{"compound": "ReSeS", "space_group": "P1̄", "method": "r2SCAN+rVV10", "rigidity modulus [GPa]": 36, "E [GPa]": 89}
{"compound": "Zr₃WReOsSi₃(112̄)", "space_group": "Pm", "method": "DFT (r2SCAN)", "surface energy [J/m^2]": 2.49}
{"compound": "AuWSbO₆", "space_group": "P4₂/mnm", "method": "r2SCAN+U", "magnetic moment [μ_B/atom]": 0.00}
{"compound": "LaB₂C(011)", "space_group": "Pbam", "method": "DFT (r2SCAN)", "surface energy [J/m^2]": 1.54}
{"compound": "Pd₉Zn₉Si₂", "space_group": "P4/mmm", "method": "DFT (r2SCAN)", "E_f [eV/atom]": -0.47}
{"compound": "Co₂Te₃O₁₂", "space_group": "Cmm2", "method": "DFT (r2SCAN)", "largest local moment [μ_B]": 2.84, "magnetisation μ0M [T]": 0.00, "energy gain of the FM state over the most stable alternative spin configuration [meV per magnetic atom]": -75}
{"compound": "calciotantite (CaTa₄O₁₁)", "method": "hybrid DFT (HSE06)", "theoretical bandgap [eV]": 5.15, "measured": "band gap = 4.4 eV (powder)"}
{"compound": "YPd₅As", "space_group": "P4/mmm", "method": "DFT (r2SCAN)", "rigidity modulus [GPa]": 49, "E [GPa]": 132}
{"compound": "Zr5Si4", "space_group": "Pnma", "method": "DFT (r2SCAN)", "V/N [Å³/atom]": 18.5}
{"compound": "CuInSiSe₄", "space_group": "I4̄", "method": "hybrid DFT (HSE06)", "theoretical minimum vertical gap between the valence and conduction bands [eV]": 2.19, "theoretical band gap in the presence of spin-orbit coupling [eV]": 2.09}
{"compound": "Hf₅Ga₂B₈", "space_group": "P6̄m2", "method": "DFT (r2SCAN)", "V/N [Å³/atom]": 11.8}
{"compound": "La₃BeAlO₇(112̄0)", "space_group": "P6₃", "method": "DFT (r2SCAN)", "adsorption energy of intact CH₄ (r²SCAN) [eV]": -0.23}
{"compound": "ordered NiGe₀.₅Si₁.₅", "space_group": "P4̄m2", "method": "DFT (r2SCAN)", "E_f [eV/atom]": -0.27}
{"compound": "Y3Co8Ge", "space_group": "P63/mmc", "system": "compare: mixture", "method": "DFT (PBEsol)", "V0 (PBEsol) [Å³/atom]": 14.08, "E_form at the PBEsol level [eV/atom]": -0.261, "highest PBEsol on-site magnetic moment [μ_B]": 1.42}
{"compound": "Ra₃MgAu₅", "space_group": "Pmmn", "method": "DFT (r2SCAN)", "rigidity modulus [GPa]": 16, "E [GPa]": 43}
{"compound": "Mo₉O₂₃F₈(100)", "space_group": "Pc", "method": "r2SCAN+U+rVV10", "surface energy [J/m^2]": 0.19}
{"compound": "Ni₄GeB", "space_group": "Pnma", "method": "DFT (r2SCAN)", "bulk elastic modulus [GPa]": 213}
{"compound": "K₃Er₂IrS₆", "space_group": "C2/m", "method": "hybrid DFT (HSE06)", "remark": "4f levels left out", "theoretical bandgap [eV]": 2.98}
{"compound": "CaZrP₂", "space_group": "R3̄m", "method": "DFT (r2SCAN)", "density [g/cm3]": 3.77, "formation energy ΔEcp relative to the most competing phases [meV atom⁻¹]": -62, "crystal binding energy relative to isolated atoms [eV/atom]": 5.12, "density of states at the Fermi level [per eV per atom]": 0.11}
{"compound": "La2BN3", "space_group": "P21/c", "system": "(010) surface", "method": "DFT (r2SCAN)", "surface energy [J/m^2]": 0.88}
{"compound": "ScTiN2", "space_group": "R-3m", "system": "no spin", "method": "DFT (r2SCAN)", "density [g/cm3]": 4.87, "crystal binding energy relative to isolated atoms [eV/atom]": 6.64, "density of states at the Fermi level [per eV per atom]": 0.325}
{"compound": "α-SnS", "space_group": "Pnma", "method": "HSE06 with spin-orbit coupling", "theoretical bandgap [eV]": 1.16, "measured": "band gap = 1.05 eV (alpha-SnS, orthorhombic Pnma)"}
{"compound": "CaDyScO₄", "space_group": "Pnma", "method": "DFT (r2SCAN)", "density [g/cm3]": 5.91}
{"compound": "MnCH3PO3·H2O", "space_group": "Pmn21", "method": "r2SCAN+U+rVV10", "V/N [Å³/atom]": 10.0}